Q: What does PET-OMat-S (machine-learned potential) give for MgDy [Pm-3m]?
A: The ΔE_f is -0.08 eV atom⁻¹.

Task: estimate the DFT (PBE) result for Fe4CoNi3Al8 [Pm-3m].
Answer: ΔE_f -0.50 eV atom⁻¹

Task: estimate the DFT (PBE) result for Mg5CdSSe2Te3 [Cm].
Answer: ΔE_f -0.95 eV atom⁻¹

Task: estimate the MACE-MPA-0 (machine-learned potential) result for TiVP2Te6 [C2] (remark: doubtful: it includes the strain energy of another functional's geometry).
Answer: ΔE_f -0.23 eV atom⁻¹

Q: What does PET-OMAD-S (machine-learned potential) give for Ru2ZnSi [P4/mmm]?
A: The ΔE_f is -0.39 eV atom⁻¹.

Q: What does DFT (r2SCAN) give for In2GaAlSb4 [P3m1] (remark: doubtful: it includes the strain energy of another functional's geometry)?
A: The ΔE_f is -0.21 eV atom⁻¹.

Q: What does DFT (PBEsol) give for InGaAlPAs2 [Cc]?
A: The ΔE_f is -0.33 eV atom⁻¹.

Task: estimate the DFT (PBE) result for an atomically thin sheet of HfTiS2Se2 [Cm] (1 ML) (remark: doubtful: it includes the strain energy of another functional's geometry).
Answer: ΔE_f -1.32 eV atom⁻¹

Q: What does DFT (LDA) give for an atomically thin sheet of LaYTe6 [Amm2] (1 ML) (remark: doubtful: it includes the strain energy of another functional's geometry)?
A: The ΔE_f is -1.00 eV atom⁻¹.

Q: What does DFT (r2SCAN) give for RuGeS [Pmn21] (remark: doubtful: it includes the strain energy of another functional's geometry)?
A: The ΔE_f is -0.49 eV atom⁻¹.

When ZnSe (F-43m) is measured, the formation enthalpy is -39.9 kcal/mol, or -0.865 eV/atom.
Q: What does DFT (PBE) give for zinc blende ZnSe [F-43m]?
A: The ΔE_f is -0.66 eV atom⁻¹.

Task: estimate the SevenNet-l3i5 (machine-learned potential) result for β-LiGaO2.
Answer: ΔE_f -2.03 eV atom⁻¹

Task: estimate the DFT (r2SCAN) result for W3Mo2N5 [Cm].
Answer: ΔE_f -0.27 eV atom⁻¹

Q: What does PET-OMat-S (machine-learned potential) give for WMoSi4 [P4/mmm]?
A: The ΔE_f is -0.41 eV atom⁻¹.

Q: What does r2SCAN+D3(BJ) give for a sheet of TaSnS4 [P2/m] (1 layer)?
A: The ΔE_f is -0.78 eV atom⁻¹.

Task: estimate the rSCAN result for ZrSiC2 [R3m] (remark: doubtful: it includes the strain energy of another functional's geometry).
Answer: ΔE_f -0.10 eV atom⁻¹

Task: estimate the BLYP result for Ti4Ge2Ni3Si3 [C2] (remark: doubtful: it includes the strain energy of another functional's geometry).
Answer: ΔE_f -0.15 eV atom⁻¹

Q: What does PET-OMat-S (machine-learned potential) give for LiSbS2 [P21/m]?
A: The ΔE_f is -0.66 eV atom⁻¹.

Task: estimate the DFT (PBEsol) result for MgSiP2 [Pna21].
Answer: ΔE_f -0.41 eV atom⁻¹

Q: What does DFT (PBE) give for AgSbO3 [P4/mbm] (remark: doubtful: it includes the strain energy of another functional's geometry)?
A: The ΔE_f is -0.78 eV atom⁻¹.

Experimentally, InTe (I4/mcm) has a formation enthalpy of -71.2 kJ/mol (298.15 K, direct synthesis in a calorimetric bomb).
Q: What does SevenNet-0 (machine-learned potential) give for InTe [C2/m] (remark: doubtful: it relaxed to a cell whose proportions differ from the given one's by over 8%)?
A: The ΔE_f is -0.29 eV atom⁻¹.

Task: estimate the SevenNet-l3i5 (machine-learned potential) result for IrCo2Pt [I-4m2].
Answer: ΔE_f -0.04 eV atom⁻¹

Task: estimate the DFT (PBEsol) result for W2Si3C5 [P3m1].
Answer: ΔE_f 0.20 eV atom⁻¹

Q: What does DFT (PBE) give for B3N2P [P3m1]?
A: The ΔE_f is -0.46 eV atom⁻¹.